r2SCAN+D3(BJ) gives ZrSeS (space group P2/m) a V/N of 24.2 Å³ per atom.
HSE06 predicts that K6Cd3O (space group #12) (remark: without LO-TO splitting) has a top zone-centre optical mode of 267 1/cm.
SevenNet-l3i5+D3(BJ) (machine-learned potential) gives BaSn2N2 (space group #166) (remark: without LO-TO splitting) a top zone-centre optical mode of 418 1/cm.
r2SCAN gives CsKBiF6 (space group #156) (remark: without LO-TO splitting) a top zone-centre optical mode of 469 1/cm.
rev-vdW-DF2 gives WRu3 (space group #123) a V/N of 14.2 Å³ per atom.
HSE06 predicts that Cd3S2Te (space group #160) has a calculated minimum direct energy gap of 0.841 eV.
r2SCAN predicts that CdZnSe2 (space group Cm) has a calculated band gap Eg of 1.31 eV. In the lab, CdZnSe2 (alloy, F-43m) shows a band gap of 2.1 eV (experimental value quoted from Adachi's 2009 compilation).
HSE12 gives Lu (space group P63/mmc) a mean density of states in a window of roughly ±0.2 eV centred on EF of 1.466 states/eV per atom and a ⟨vF⟩ of 3.389 10⁵ m/s.
r2SCAN gives NbRuRhAl (space group #119) (in the unit cell of NbRuNiAl) a lowest zone-center optical phonon frequency (negative if imaginary) of 166.1 1/cm.
r2SCAN gives PtSi2 (space group #225) (remark: without LO-TO splitting) a top zone-centre optical mode of 302 1/cm.
r2SCAN gives MgCd2Hg3Te6 (space group #156) a lowest zone-center optical phonon frequency (negative if imaginary) of 14.84 1/cm, an average lattice thermal conductivity at room temperature of 1.308 W/(m K), a lattice contribution to the thermal conductivity normal to the c axis at room temperature of 1.450 W/(m K) and an orientation-averaged phonon thermal conductivity at room temperature for isotopically pure material of 1.316 W/(m K).
HISS predicts that YSc3In2N6 (space group P3m1) has a calculated band gap Eg of 2.06 eV.